Simulation summary

InGaPSb (space group Pmm2); PET-MAD-S 1.6 (machine-learned potential); atomic volume: 27 Å3/atom
nickel monosilicide (space group P6_3/mmc); GFN1-xTB (tight binding); atomic volume: 16 Å3/atom; vs lab value: NiSi (Pnma): volume 12.10 Å³/atom (diffraction)
MgBi2TiO6 (space group R3), +1.6% biaxial strain in the (0001) plane; PET-OMat-S (machine-learned potential); atomic volume: 13 Å3/atom
Ni (space group Fm-3m); CHGNet 0.3.0 (machine-learned potential); atomic volume: 11 Å3/atom; vs lab value: volume 10.94 Å³/atom (293 K, diffraction)
B2 AuZn, -2.4% equibiaxial strain in (001); PBEsol; atomic volume: 15 Å3/atom; vs lab value: unstrained AuZn (Pm-3m): volume 15.58 Å³/atom (diffraction)
Rb2ScAgCl6 (space group P4/mmm), +2% uniaxial strain along [110]; SevenNet-l3i5 (machine-learned potential); atomic volume: 29 Å3/atom
wurtzite gallium antimonide (space group P6_3mc), uniaxially strained by -1.5% along [0001]; MACE-MPA-0+D3(BJ) (machine-learned potential); atomic volume: 28 Å3/atom
Pt3PdGe2Si2 (space group Pm), -0.75% biaxial strain in the (010) plane; r2SCAN; atomic volume: 16 Å3/atom
hcp Re (space group P63/mmc), +1.6% uniaxial strain along [1-100]; r2SCAN; atomic volume: 15 Å3/atom; vs lab value: unstrained Re (P63/mmc): volume 14.71 Å³/atom (diffraction)
Pb3S2Se (space group I4/mmm); PBE; atomic volume: 28 Å3/atom
EuGe2-type CaSi2 (space group P-3m1); PBE; atomic volume: 22 Å3/atom; vs lab value: volume 22.25 Å³/atom (diffraction)
chromium tantalate (space group Cmmm), -1% equibiaxial strain in (001); PBE; atomic volume: 11 Å3/atom